Computed values

ScGaAl2O6 (R3, no. 146)
functional: PBE
remark: doubtful: it includes the strain energy of another functional's geometry
E_f: -2.76 eV atom⁻¹

L12 Ag3In
functional: PBEsol
E_f: -0.05 eV atom⁻¹

IrPt7Ge2Si6 (Pm)
functional: r²SCAN
E_f: -0.65 eV atom⁻¹

HfSn2SiO8 (Cmm2, no. 35)
functional: LDA
remark: doubtful: it includes the strain energy of another functional's geometry
E_f: -2.69 eV atom⁻¹

Zr3NbMo2N6 (Cm, no. 8)
functional: r2SCAN+rVV10
remark: doubtful: it includes the strain energy of another functional's geometry
E_f: -1.30 eV atom⁻¹

Bi4O3Te3 (C2)
functional: PBE+D3
remark: doubtful: it includes the strain energy of another functional's geometry
E_f: -0.53 eV atom⁻¹

Na2SeO (P63mc, no. 186)
functional: LDA
E_f: -0.98 eV atom⁻¹

Hf2TiNbSi4 (Pmmm, no. 47)
functional: MACE-MPA-0 (machine-learned potential)
E_f: -0.43 eV atom⁻¹

ScInN2 (C2/m, no. 12)
functional: TPSS
remark: doubtful: it includes the strain energy of another functional's geometry
E_f: -0.85 eV atom⁻¹

phenacite-type Ge3N4
functional: PBE
remark: doubtful: it includes the strain energy of another functional's geometry
E_f: 0.00 eV atom⁻¹
experiment: Ge3N4 (phase not stated): formation enthalpy -68.2 kJ/mol (298 K)

Pb3Hf2O7 (I4/mmm, no. 139)
functional: PBE
remark: doubtful: it includes the strain energy of another functional's geometry
E_f: -2.28 eV atom⁻¹

ScYN2 (I41/amd)
functional: PBEsol
E_f: -1.93 eV atom⁻¹

W4BS (I-4m2, no. 119)
functional: PET-MAD-S 1.6 (machine-learned potential)
E_f: 0.43 eV atom⁻¹

Al2S2Te (I41md)
functional: r²SCAN
E_f: -1.04 eV atom⁻¹

Sn2GeSi7 (Imm2, no. 44)
functional: PBEsol
E_f: 0.10 eV atom⁻¹

Zn4S3Se (Pm, no. 6)
functional: PET-OMAD-S (machine-learned potential)
E_f: -0.78 eV atom⁻¹

Na2Te3 (Cmce, no. 64)
functional: PBE+D3
remark: doubtful: it relaxed to a cell whose proportions differ from the given one's by over 8%
E_f: -0.58 eV atom⁻¹

BaCuMnF6 (P-31c, no. 163)
functional: PBE+U
E_f: -2.99 eV atom⁻¹

Ni4GeSi3 (Pm)
functional: r²SCAN
remark: doubtful: it includes the strain energy of another functional's geometry
E_f: -0.42 eV atom⁻¹

rutile GeO2
functional: r²SCAN
remark: doubtful: it includes the strain energy of another functional's geometry
E_f: -1.81 eV atom⁻¹
experiment: formation enthalpy -580.1 kJ/mol (298.15 K)

TaW2PtSe8 (P-6m2)
functional: LDA
remark: doubtful: it includes the strain energy of another functional's geometry
E_f: -0.46 eV atom⁻¹

Zn2SSe (Cm, no. 8)
functional: r²SCAN
remark: doubtful: it includes the strain energy of another functional's geometry
E_f: -0.91 eV atom⁻¹

HfZrS2Se2 (P3m1, no. 156)
functional: PBE+D3(BJ)
E_f: -1.51 eV atom⁻¹

KAsSiO (R3m, no. 160)
functional: MACE-MPA-0 (machine-learned potential)
remark: doubtful: it relaxed to a cell whose proportions differ from the given one's by over 8%
E_f: -0.59 eV atom⁻¹